First-principles data

In experiments on YBi2O4Cl (P4/mmm), the volume is 16.46 Å³/atom (diffraction). According to r2SCAN+U, YBi$_{2}$O$_{4}$Cl (space group P4/mmm, no. 123) has a volume per atom of 16.7 Å3/atom.
According to r²SCAN, Cu$_{2}$SbAsTe$_{2}$ (space group Pmn2$_{1}$, no. 31) has a volume per atom of 26.5 Å3/atom.
At the r²SCAN level, KTe$_{4}$ (space group P2$_{1}$/c, no. 14) shows a volume per atom of 39.1 Å3/atom.
At the r²SCAN level, YCu (space group Cmcm, no. 63) shows a volume per atom of 21.5 Å3/atom.